DFT results

Calculations on YCuZnP2 (No. 156) with DFT-r2SCAN yield a rigidity modulus of 53.7 GPa, an E of 136 GPa, a Poisson's coefficient ν of 0.27, a density of 5.25 g/cm³, a bulk modulus −V(∂P/∂V) of 98.6 GPa and a universal anisotropic index of 0.77.

Calculations on Sr2NiZn3 (No. 25) with DFT-r2SCAN yield an imaginary part of the dielectric constant due to interband transitions at 0.5 eV of 65, an imaginary part of the dielectric constant due to interband transitions at 0.75 eV of 29, an imaginary part of the dielectric constant due to interband transitions at 1 eV of 16, an imaginary part of the dielectric constant due to interband transitions at 1.25 eV of 21, an imaginary part of the dielectric constant due to interband transitions at 1.5 eV of 19 and an imaginary part of the dielectric constant due to interband transitions at 2 eV of 11.

With DFT-r2SCAN, we obtain for TiZn12 (I4/mmm) a 11 component of the elastic stiffness tensor in Voigt notation of 198 GPa, a 12 component of the elastic stiffness tensor in Voigt notation of 44.7 GPa, a 13 component of the elastic stiffness tensor in Voigt notation of 69.9 GPa, a 33 component of the elastic stiffness tensor in Voigt notation of 152 GPa, a 44 component of the elastic stiffness tensor in Voigt notation of 63.7 GPa and a 66 component of the elastic stiffness tensor in Voigt notation of 49.0 GPa.

Calculations on Ba2LuO3Br (P4/nmm) with DFT-r2SCAN yield an average Ba Bader charge of 1.53 e, an average Lu Bader charge of 2.09 e, an average O Bader charge of -1.45 e and an average Br Bader charge of -0.79 e.

With DFT-r2SCAN, we obtain for Y5Rh2O12 (C2/m) an orbital-resolved DOS at EF for Y 4d (eV⁻¹ per Y atom) of 0.035, an orbital-resolved DOS at EF for Rh 4d (eV⁻¹ per Rh atom) of 1.28 and an orbital-resolved DOS at EF for O 2p (eV⁻¹ per O atom) of 0.16.

With DFT-r2SCAN, we obtain for Nb6Mo5Zn (Immm) a maximum ρλ over the transport axes of 13.8 ×10⁻¹⁶ Ω m².

With DFT-HSE06, we obtain for C22H24O16Pr2 (No. 2) (remark: 4f levels left out) a calculated min. direct gap of 4.68 eV.

With DFT-r2SCAN, we obtain for Ca2RuSnN (No. 123) a Ru-projected spin moment magnitude from a calculation with spin-orbit coupling of 0.30 μ_B.

With DFT-r2SCAN, we obtain for scheelite-type RbIO4 an in-plane (ab) electron effective mass of 0.82 m₀ and a me* along c of 0.74 m₀.

With DFT-r2SCAN, we obtain for TmNiP (No. 194) an imaginary part of the dielectric constant due to interband transitions at 0.5 eV of 23, an imaginary part of the dielectric constant due to interband transitions at 0.75 eV of 15, an imaginary part of the dielectric constant due to interband transitions at 1 eV of 17, an imaginary part of the dielectric constant due to interband transitions at 1.25 eV of 15, an imaginary part of the dielectric constant due to interband transitions at 1.5 eV of 13 and an imaginary part of the dielectric constant due to interband transitions at 2 eV of 16.

Calculations on Mg2GaCr3S8 (No. 166) with DFT-r2SCAN yield a mean atomic volume of 19.0 Å3/atom.

Calculations on MgPdAgAu (No. 216) with DFT-r2SCAN yield a Drude plasma frequency of 7.89 eV, an rms Fermi velocity ⟨v_F²⟩^(1/2) of 11.4 ×10⁵ m/s and a ρλ of 9.15 ×10⁻¹⁶ Ω m².

Calculations on Sr3CaPd (No. 12) with DFT-r2SCAN yield a real relative permittivity (n² − k²) at 633 nm of -8.1 and an imaginary part of the dielectric constant at a wavelength of 633 nm of 5.7.

With r2SCAN+rVV10 shifted to the HSE06 gap, we obtain for Na5InCl8 (Cmmm) a static index of refraction (electronic only) of 1.63, a high-frequency dielectric constant ε∞ of 2.66, a refractive index at 589 nm of 1.65, a long-wavelength Δn of 0.008, a birefringence at a wavelength of 589 nm of 0.008 and an Abbe number of 43.

Calculations on Fe3RhIr6 (No. 11) with DFT-r2SCAN yield a N(EF) of 0.73 per eV per atom.

With DFT-r2SCAN, we obtain for ScRhAl5 (P4/mmm) a Drude plasma frequency of 4.97 eV, an rms Fermi velocity ⟨v_F²⟩^(1/2) of 7.30 ×10⁵ m/s, a ρλ of 15.1 ×10⁻¹⁶ Ω m², a minimum plasma energy ħω_p of 4.10 eV, a maximum plasma frequency of 5.36 eV and a ρ0λ along the best axis of 13.3 ×10⁻¹⁶ Ω m².

Calculations on C24H22K2O12P4 (No. 2) with DFT-r2SCAN yield a r2SCAN-calculated gap in the absence of spin-orbit effects of 3.26 eV.

Calculations on Bi6ScNb3O18 (No. 1) with DFT-r2SCAN yield a principal EFG component Vzz at the Sc site of 2.22 ×10²¹ V/m², an EFG asymmetry parameter η at the Sc site of 0.79, a magnitude of CQ(Sc) of 11.8 MHz and a highest nuclear quadrupole resonance frequency of scandium of 2.36 MHz.

Calculations on Sr2Ti6O11N2 (No. 8) with r2SCAN shifted to the HSE06 gap yield a refractive index at 589 nm for light polarized at 20° to a of 2.32, a n (E ∥ b, λ = 589 nm) of 2.34 and a principal index of refraction at λ = 589 nm with vibration direction 11° from c of 2.47.

Calculations on LiInS2 (No. 33) with DFT-HSE06 yield a calculated Eg of 3.32 eV. When it is measured, the band gap is 3.56 eV (295 K, optical transmittance).

With DFT-r2SCAN, we obtain for HfTi2O (No. 65) an E_f of -1.55 eV/atom.

With DFT-r2SCAN, we obtain for Au4ZnGa (No. 36) an optical reflectivity R at 450 nm of 69 %, an optical reflectivity R at 550 nm of 73 %, an optical reflectivity R at 633 nm of 75 % and an optical reflectivity R at 650 nm of 75 %.

Calculations on Sm6RuO12 (No. 148) with DFT-HSE06 (remark: 4f levels left out) yield a calculated min. direct gap of 1.03 eV.

Calculations on AgPSe3F6 (No. 12) with r2SCAN+rVV10 yield a density of 4.58 g/cm³.